DFT results

compound & space group & system & theory & remark & result & expt. \\
\hline
tetragonal FeMnSe$_2$ & P-4m2, no. 115 & ε_[001] = +3%, uniaxial & r2SCAN+rVV10 & - & computed band gap 0.00 eV & - \\
orthorhombic CoMo$_5$ & Cmmm, no. 65 & - & MACE-MPA-0 (machine-learned potential) & - & volume 14.9 Å³/atom & - \\
calcium dicarbide-III & - & - & HSE06+BSE & - & binding energy E$_b$ of the lowest-energy direct exciton 0.833 eV; index of refraction at 589 nm (excitons included) 2.057 & CaC2 (tetragonal, I4/mmm): refractive index 1.75 (at 589 nm, single value) \\
RbInTe & Cmcm & - & PET-OMat-S (machine-learned potential) & - & bulk modulus B$_0$ 17 GPa & - \\
cubic Ce$_3$GeN & Pm-3m, no. 221 & - & PBEsol+SOC & - & near-Fermi-level density of states (DOS, window half-width ≈ 0.2 eV) 1.980 states/eV per atom; maximum atom-resolved spin moment 0.446 μ_B; highest atom-resolved orbital moment m$_L$ in absolute value 0.193 μ_B & - \\
Ag3PO4 & P-43m & - & DFT-HSE06 & - & computed band gap 1.41 eV & - \\
orthorhombic carbon monoxide & Pnma, no. 62 & at 1 gigapascals & HSE06+D3 & - & computed E$_g$^dir 7.210 eV & - \\
trigonal Sn$_4$PtS$_{10}$ & P-3m1, no. 164 & - & r2SCAN+rVV10 & doubtful: it includes the strain energy of another functional's geometry & enthalpy of formation -0.56 eV per atom & - \\
tetragonal Sc$_4$BP$_2$ & I4/mmm, no. 139 & - & SCAN+rVV10 & - & enthalpy of formation -0.92 eV per atom & - \\
rhombohedral Mn$_2$HgMgTe$_4$ & R3m, no. 160 & - & DFT-HSE06 & not the ground state & computed band gap 1.17 eV & - \\
monoclinic WSnO$_5$ & C2, no. 5 & ε_[010] = +2%, uniaxial & M06-2X & - & computed E$_g$^dir 7.182 eV & - \\
K2NiF4-type dicalcium germanate & I4/mmm, no. 139 & uniaxial ε_[110] = +1.5%, ε$_⊥$ = 0 & LC-ωPBE & - & computed E$_g$^dir 11.10 eV & - \\
monoclinic Sn$_2$AuCuCa & Cm, no. 8 & - & DFT-r2SCAN & - & ρ 7.807 g/cc; average nearest-neighbour interatomic distance 2.747 Å & - \\
rhombohedral MgSrSSe & R3m, no. 160 & - & DFT-PBEsol & - & volume 23.2 Å³/atom & - \\
orthorhombic AlCo$_2$Nb$_2$ & Immm, no. 71 & - & DFT-PBEsol & - & Debye temperature from elastic constants 386.2 K & - \\
hexagonal AlGaZr$_6$ & P-6m2, no. 187 & - & DFT-HSE06 & doubtful: it includes the strain energy of another functional's geometry & enthalpy of formation -0.32 eV per atom & - \\
SnZrSe$_4$ & - & nanosheet, in-plane ε$_{xx}$ = ε$_{yy}$ = -0.5% & DFT-PBEsol & - & computed band gap 0.00 eV & - \\
NpSO$_5$ & - & nanosheet & SOGGA & - & total magnetic moment per atom 0.14 Bohr magnetons per atom & - \\
trigonal Pt$_2$ZrS$_2$Se$_4$ & P-3m1, no. 164 & - & TPSS & doubtful: it includes the strain energy of another functional's geometry & enthalpy of formation -0.75 eV per atom & - \\
MnBr2Cl & Ama2 & - & DFT (LDA) & - & volume 21.7 Å³/atom & - \\
monoclinic C$_8$H$_2$Cl$_4$O$_4$ & C2/m, no. 12 & at 6 gigapascals & HSE06+D3 & - & computed band gap 4.20 eV & - \\
tetragonal AgPdCaSi$_2$ & I-4m2, no. 119 & - & DFT-r2SCAN & - & volume 18.1 Å³/atom & - \\
NaCl-type cadmium(II) selenide & - & - & r2SCAN+D3(BJ) & - & volume 22.6 Å³/atom & CdSe (P63mc): volume 28.05 Å³/atom (diffraction) \\
triclinic C$_{14}$H$_{12}$O$_8$S$_4$ & P-1, no. 2 & - & rVV10 & - & volume 11.0 Å³/atom & volume 11.43 Å³/atom (100 K, diffraction) \\
monoclinic InSn$_2$Te$_4$ & P2/m, no. 10 & - & DFT-r2SCAN & - & bulk modulus B$_0$ 35 GPa & - \\
orthorhombic Co$_2$BC$_3$ & Fmmm, no. 69 & - & HSE12s & doubtful: it relaxed to a cell whose proportions differ from the given one's by over 8% & computed band gap 0.00 eV & - \\
ZrNi2Ge & P63/mmc & - & DFT-r2SCAN & - & near-Fermi-level density of states (DOS, window half-width ≈ 0.2 eV) 0.707 states/eV per atom & - \\
trigonal Co$_2$ZrSb$_2$ & P-3m1, no. 164 & at 3 gigapascals & DFT-r2SCAN & - & volume 17.8 Å³/atom & - \\
orthorhombic TaZrHfO$_6$ & Cmcm, no. 63 & - & SevenNet-0 (machine-learned potential) & - & ω$_{max}$(Γ) of the simulation cell 587.7 cm⁻¹; relative energy vs. I4mm ordering 0.988 meV per atom & - \\
orthorhombic Al$_6$PSb$_5$ & Pmmm, no. 47 & - & DFT-r2SCAN & - & longest P–neighbour distance in the first coordination sphere 2.611 Å & - \\
TbAgS2 & R-3m & - & MACE-MPA-0 (machine-learned potential) & - & volume 21.8 Å³/atom & - \\
orthorhombic carbon ditelluride & Cmce, no. 64 & at 6 gigapascals & TASK & - & near-Fermi-level density of states (DOS, window half-width ≈ 0.2 eV) 0.159 states/eV per atom & - \\